RhZnMgO₄ in Imma by HSE06 → calculated minimum direct band gap 1.89 eV
NbRhO₄ in I4₁md by HSE06 → calculated minimum direct band gap 2.52 eV, calculated E_gap with SO coupling 2.50 eV
CdIn2Se3S in P1 by HSE06 → calculated minimum direct band gap 1.98 eV, calculated E_gap with SO coupling 1.89 eV
PuCsHBr₆ in P1 by r2SCAN+U → calculated minimum direct band gap 1.26 eV, calculated E_gap with SO coupling 1.28 eV
C12H22Br2MgN10O6 in P-1 by HSE06 → calculated minimum direct band gap 3.88 eV, calculated E_gap with SO coupling 3.82 eV
K3MnCrO8 in R3m by HSE06 → calculated minimum direct band gap 2.10 eV, calculated E_gap with SO coupling 2.05 eV
Ti₂O₃ in C2/m by HSE06 → calculated minimum direct band gap 1.89 eV
PbBa₂B₆O₁₂ in R3̄ by r2SCAN → calculated minimum direct band gap 4.73 eV, calculated E_gap with SO coupling 4.15 eV
PbTl₃Rb₃O₈ in R3̄m by HSE06 → calculated minimum direct band gap 2.24 eV, calculated E_gap with SO coupling 2.12 eV, calculated minimum direct band gap with spin-orbit coupling 2.20 eV
MgWO4 in I41/amd by HSE06 → calculated minimum direct band gap 6.07 eV, calculated E_gap with SO coupling 6.06 eV, calculated minimum direct band gap with spin-orbit coupling 6.06 eV; vs measured: MgWO4 (P2/c): optical gap = 4.17 eV (at an unstated temperature, by ultraviolet–visible spectroscopy, on a sample made by solid-state reaction); MgWO4 (wolframite, monoclinic, P2/c): band gap = 4.06 eV
ScInP₂O₈ in I4̄m2 by r2SCAN → calculated minimum direct band gap 4.78 eV
PuCrS₃ in Pnma by HSE06 → calculated minimum direct band gap 0.79 eV
cubic YHO in F4̄3m by HSE06 → calculated minimum direct band gap 5.46 eV, calculated E_gap with SO coupling 4.97 eV; vs measured: YHO (fcc): optical gap = 3.6 eV (film, direct allowed transitions, approximate value)
CuNi₂Mn₃P₆O₂₄ in P1 by r2SCAN+U → calculated minimum direct band gap 0.99 eV
Ca2MnV2O8·2H2O in P-1 by r2SCAN+U → calculated minimum direct band gap 2.59 eV
PrNaCs₂F₆ in Fm3̄m by HSE06 (remark: 4f levels left out) → calculated minimum direct band gap 8.92 eV
AmCu₂LaSrO₆ in I4mm by r2SCAN → calculated minimum direct band gap 0.26 eV, calculated E_gap with SO coupling 0.00 eV
KCaHF2 in P4/mmm by r2SCAN → calculated minimum direct band gap 5.35 eV
HgCs₂GeTe₄ in I4̄2m by r2SCAN+rVV10 → calculated minimum direct band gap 1.13 eV, calculated E_gap with SO coupling 0.47 eV
VTiF₆ in R3̄ by r2SCAN+U → calculated minimum direct band gap 0.75 eV
Bi₁₂SiO₂₀ in I23 by HSE06 → calculated minimum direct band gap 3.92 eV, calculated E_gap with SO coupling 3.24 eV, calculated minimum direct band gap with spin-orbit coupling 3.50 eV; vs measured: band gap = 3.25 eV (sillenite, single crystal)
C₃H₅LiO₂ in P2₁/c by HSE06 → calculated minimum direct band gap 7.07 eV, calculated E_gap with SO coupling 7.07 eV
BiDyRb₂Se₄ in P2/m by HSE06 (remark: 4f levels left out) → calculated minimum direct band gap 2.57 eV
Li3YBi2 in P-3m1 by HSE06 → calculated minimum direct band gap 1.11 eV, calculated E_gap with SO coupling 0.00 eV